{"formula": "orthorhombic PdPtIn3Ga", "sg": "Cmme, #67", "case": "1 + 1 superlattice", "xc": "PBEsol", "E_f [eV/atom]": -0.4}
{"formula": "trigonal Hf6CN", "sg": "P312, #149", "xc": "HSE06", "remark": "doubtful: it includes the strain energy of another functional's geometry", "E_f [eV/atom]": -0.8}
{"formula": "monoclinic SrNiPtGe", "sg": "P2/c, #13", "case": "2 + 2 superlattice", "xc": "PET-OMat-S (machine-learned potential)", "E_f [eV/atom]": -0.6}
{"formula": "SrYO2I", "sg": "I4mm", "xc": "vdW-DF2", "remark": "doubtful: it includes the strain energy of another functional's geometry", "E_f [eV/atom]": -3.2}
{"formula": "tetragonal ordered Ta0.5Nb0.5Mo4", "sg": "P4/m, #83", "case": "1 + 1 superlattice", "xc": "PBEsol", "E_f [eV/atom]": -0.1}
{"formula": "B2 MgY", "sg": "Pm-3m, #221", "xc": "RPA@r²SCAN", "E_f [eV/atom]": -0.2, "measured": "formation enthalpy = -25.2 kJ/mol (powder)"}
{"formula": "orthorhombic ordered CdSi0.5Ge0.5N2", "sg": "P2221, #17", "case": "2 + 2 superlattice", "xc": "PET-OMAD-S (machine-learned potential)", "E_f [eV/atom]": -0.4}
{"formula": "HfVSe4", "sg": "P-3m1", "xc": "LDA", "remark": "doubtful: it includes the strain energy of another functional's geometry", "E_f [eV/atom]": -0.9}
{"formula": "monoclinic ordered KAl0.5In0.5Sb", "sg": "Cm, #8", "case": "1 + 1 superlattice", "xc": "PBEsol", "E_f [eV/atom]": -0.3}
{"formula": "orthorhombic NbAg", "sg": "Cmme, #67", "xc": "r2SCAN", "E_f [eV/atom]": 0.1}
{"formula": "orthorhombic TlAlPAs", "sg": "Pmm2, #25", "xc": "MS2", "remark": "doubtful: it includes the strain energy of another functional's geometry", "E_f [eV/atom]": -0.2}
{"formula": "trigonal ordered Ta0.5Nb0.5S2", "sg": "P3m1, #156", "case": "4 + 4 superlattice", "xc": "HSE06+D3(BJ)", "E_f [eV/atom]": -1.3}
{"formula": "orthorhombic CoNiInSb", "sg": "Pmn21, #31", "xc": "vdW-DF-C09", "E_f [eV/atom]": 0.0}
{"formula": "TaNbIr6", "sg": "P-3m1", "case": "2 + 2 superlattice", "xc": "LDA", "remark": "doubtful: it includes the strain energy of another functional's geometry", "E_f [eV/atom]": -0.7}
{"formula": "tetragonal MnSnNi6", "sg": "P4/mmm, #123", "case": "2 + 2 superlattice", "xc": "PBEsol", "E_f [eV/atom]": -0.1}
{"formula": "tetragonal NbFeNi2", "sg": "P4/mmm, #123", "xc": "SCAN", "remark": "doubtful: it includes the strain energy of another functional's geometry", "E_f [eV/atom]": -0.1}